potarite (PdHg) (P4/mmm) by r²SCAN => cell volume per atom 17.7 Å³ per atom [experimental value: volume 16.95 Å³/atom (diffraction)]
Co4NiSi10 (R-3m, rhombohedral) by PET-OMat-S (machine-learned potential) => heat of formation -0.44 eV atom⁻¹
Zr3GeO8 (Cmmm, orthorhombic) by GGA-PBE => theoretical density 5.360 g/cm3, average nearest-neighbor distance 2.010 Å, a-axis length 6.773 Å, lattice parameter b 6.797 Å, cell length c 6.383 Å, average distance from the Zr site to its 6 nearest neighbors 2.111 Å
SnGeS2Se2, nanosheet, -2% uniaxial strain along the shortest lattice vector by GGA-PBEsol => electron affinity 5.52 eV
Sr3Ni2O5 (Immm) by GGA-PBE => N(E) within ~0.2 eV of E_F 0.458 states/eV per atom, spin polarisation near the Fermi level -58.38 %, largest on-site spin moment 0.309 Bohr magnetons
HfSnS4 (Imma) by GGA-PBEsol => cell volume per atom 22.8 Å³ per atom
ordered Hf0.25Zr0.75O2 (Cmmm, orthorhombic) by r²SCAN => cell volume per atom 10.9 Å³ per atom
ordered InP0.5As0.5 (P3m1, trigonal), biaxial ε_∥ = +3%, (0001) plane by GFN1-xTB (tight binding) => cell volume per atom 28.2 Å³ per atom